Computed values

- B2 Ga1 Mn2 (Cmmm): DFT (LDA) net magnetization 0.00 μ_B/atom
- La1 O8 Ta2 Y1 (C2), biaxial ε_∥ = +2%, (001) plane: DFT (r2SCAN) a 7.262 angstrom, lattice parameter b 11.44 angstrom, c-axis lattice parameter 5.140 angstrom, ρ 7.443 g/cm^3, average nearest-neighbor distance ⟨d_NN⟩ 1.976 angstrom, minimum distance from Y to its nearest neighbors 2.349 angstrom
- Cu7 La1 O12 (Im-3): DFT (LDA) (remark: doubtful: it includes the strain energy of another functional's geometry) heat of formation -1.17 eV/atom
- Ag2 Ni1 Pd9 (P4/mmm), biaxial ε_∥ = -1%, (001) plane: DFT-PBEsol (remark: doubtful: the k-mesh, or the interpolation on it, may be too coarse) net magnetization 0.12 μ_B/atom
- ZnS (P3m1): DFT (r2SCAN) atomic volume 19.6 Å³ per atom [experiment: ZnS (P63mc): volume = 19.81 Å³/atom (diffraction)]
- Ge1 Si1 Ti2 (C2/m), biaxial ε_∥ = -1%, (100) plane: DFT (r2SCAN) atomic volume 15.1 Å³ per atom
- cubic perovskite potassium niobate, under an applied pressure of 8 GPa: MVS average electron effective mass 0.41 m_e
- Cu4 Hf2 S1 Te5 (Cm): DFT (LDA) (remark: doubtful: it includes the strain energy of another functional's geometry) heat of formation -0.46 eV/atom
- Al3 Fe1 Hf3 Pt2 (P-62m): DFT-PBEsol (remark: doubtful) DOS within ~0.2 eV of E_F 0.491 states/eV per atom
- Zr2Co2Au (Immm): DFT-PBEsol atomic volume 15.9 Å³ per atom
- Ni4 Rh3 (C2/m): DFT (LDA) (remark: doubtful: it includes the strain energy of another functional's geometry) heat of formation 0.08 eV/atom
- In1 Sb2 Sn1 (P4/mmm), biaxial ε_∥ = -1%, (001) plane: r2SCAN+D3(BJ) calculated bandgap energy 0.00 eV
- Hg2 Mg2 S1 Se3 (R3m), uniaxial strain ∥ [1-100]: -1.5%: DFT-PBEsol strain energy 0.771 meV atom⁻¹, uniaxial stress σ (positive in tension) -0.589 GPa
- As1 B6 N1 P4 (P3m1): r2SCAN0 calculated bandgap energy 1.87 eV
- C4 N4 Nb1 Ta6 W1 (Fmm2): hybrid DFT (HSE06) calculated bandgap energy 0.00 eV
- Ga1 La1 O1 Se2 (P4/nmm): DFT (r2SCAN) calculated smallest direct gap 1.238 eV
- Au1 Ga3 Ge2 Sc3 (P-62m): DFT (r2SCAN) DOS within ~0.2 eV of E_F 0.509 states/eV per atom
- gamma-nitrogen, under an applied pressure of 1 GPa: rVV10 hole effective mass (harmonic mean over directions) 4.100 m_e
- F3 Ga1 H3 N1 (Aem2), biaxial ε_∥ = +0.75%, (010) plane: WC (remark: doubtful) hole effective mass (harmonic mean over directions) 4.118 m_e
- kesterite Cu2ZnGeS4 (I-4), -3% uniaxial strain along [110]: hybrid DFT (HSE06) calculated bandgap energy 1.96 eV [experiment: unstrained Cu2ZnGeS4 (I-4): band gap = 2.25 eV (single crystal, spectroscopic ellipsometry at room temperature)]
- Hf1 N1 Ti2 (Cmc21): OFR2 DOS within ~0.2 eV of E_F 0.651 states/eV per atom
- Ga1 In2 Zr3 (P4/mmm), ε = -2.25% along [100], all other strain components zero: hybrid DFT (HSE06) DOS within ~0.2 eV of E_F 0.542 states/eV per atom, strain energy 7.129 meV atom⁻¹, uniaxial stress σ (positive in tension) -5.015 GPa
- Au1 Ca1 Ge1 Na1 S4 (C2): sX-LDA calculated smallest direct gap 2.584 eV
- Co3 Cu7 (Cm): hybrid DFT (HSE06) net magnetization 0.60 μ_B/atom